First-principles data

crystal	symmetry	case	functional	result	expt.
IrNi₄Si₁₀	Immm	-	PBE	volume 14 Å³/atom	-
gamma-P3N5	Imm2	-	PBEsol	volume 9 Å³/atom	volume = 9.25 Å³/atom (diffraction)
CdHgS₂	P4̄m2	-	PBE+D3(BJ)	volume 26 Å³/atom	-
Fe₆Ge₃LiSn	R3m	-	PBEsol	volume 13 Å³/atom	-
NaLi2CuZrSe4	P-42m	-	PET-OMat-S (machine-learned potential)	lowest optical phonon at the zone centre (negative if imaginary) 62.23 cm⁻¹	-
CrCuOS	Pm	-	PBEsol	volume 13 Å³/atom	-
SSe₅Sn₃	-	2D slab, +1% biaxial strain in its plane	HSE03	calculated smallest direct gap 1.373 eV	-
O₈Pt₃Rh	P2/m	-	PBE	net magnetic moment 0.1 μB/atom	-
C₂CoNiO₆	R3̄	+1.6% biaxial strain in the (10-10) plane	PET-OMat-S (machine-learned potential)	energy relative to the unstrained cell 3.329 meV/atom; mean in-plane stress, positive in tension 3.370 GPa	-
C₂Co₃Ni	Pm	-	SevenNet-0 (machine-learned potential)	bulk modulus 271 GPa	-
CdMgBr2I2	Pmm2	-	HSE06@PBE	calculated smallest direct gap 3.350 eV	-
corundum-type In₂O₃	R3̄c	-3% uniaxial strain along [0001]	PET-OMat-S (machine-learned potential)	volume 13 Å³/atom	unstrained In2O3 (R-3c): volume = 12.61 Å³/atom (diffraction)
CaCrNbO₅	C2/c	-	r2SCAN	net magnetic moment 0.0 μB/atom	-
α-Cl₂Mg	-	-	GW (G0W0 from PBE)	calculated band gap 8.1 eV	band gap = 9.2 eV
O₆SnSr₂Zr	Amm2	-	mBJ	calculated smallest direct gap 4.566 eV	-
AlLaSe₃	R3̄c	-	PBEsol	volume 23 Å³/atom	-
AlCuPt₂	P4/mmm	+1.2% uniaxial strain along [001]	r2SCAN+rVV10	density of states within about 0.2 eV of the Fermi level 0.196 states/eV per atom; mean Fermi velocity 6.069 10⁵ m/s	-
Pb₂SSe	R3̄m	-1.5% uniaxial strain along [1-100]	PBE	calculated band gap 0.3 eV	unstrained PbS0.5Se0.5 (alloy, Fm-3m): band gap = 0.33 eV (300 K)
Rb2NiTe2	Immm	+2% uniaxial strain along [010]	PBE0	calculated band gap 2.1 eV	-
Re₂S₇SeV₂	Pm	-	PBE+D3(BJ)	formation energy -0.7 eV/atom	-
F₆InK₃	Fm3̄m	-	MACE-MPA-0 (machine-learned potential)	volume 20 Å³/atom	F6InK3 (Fd-3): volume = 17.36 Å³/atom (diffraction)
Se₂W	-	2D slab	PBE	electron affinity 3.5 eV	-
CdMgO₆Sn₂	R3	-	SevenNet-0 (machine-learned potential)	volume 13 Å³/atom	-
HfMn2	P63/mmc	-	LAK	density of states within about 0.4 eV of the Fermi level 1.102 states/eV per atom	-